revPBE run on Zn3S2Se [Imm2], -1% biaxial strain in the (010) plane finished: total energy per atom referenced to zero strain = 1.224 meV per atom, average in-plane stress (tensile positive) = -1.104 GPa
PET-OMat-S+D3(BJ) (machine-learned potential) run on 1T-SnSe2 [P-3m1], -2.25% uniaxial strain along [1-100] finished: total energy per atom referenced to zero strain = 3.846 meV per atom, uniaxial tensile stress (negative in compression) = -2.181 GPa
r²SCAN+D4 run on Al4As3Sb [Cm] finished: ΔEf = -0.49 eV per atom
PBEsol run on Li2AgP [P63/mmc], at 4.5 GPa finished: density of states N(E) averaged over approximately EF ± 0.2 eV = 0.076 states/eV per atom
MACE-MPA-0 (machine-learned potential) run on NaLiTi2O4 [C2/m] finished: cell volume per atom = 10.3 A^3/atom
r²SCAN+rVV10 run on 2H-WSe2 [P6_3/mmc] finished: cell volume per atom = 20.7 A^3/atom; vs measured: volume = 20.26 Å³/atom (diffraction)
PBE run on MgS2 [R-3m] finished: cell volume per atom = 21.0 A^3/atom
MACE-MPA-0 (machine-learned potential) run on TiYAl2O6 [P4/mmm] (remark: without LO-TO splitting) finished: ω_max(Γ) = 854 1/cm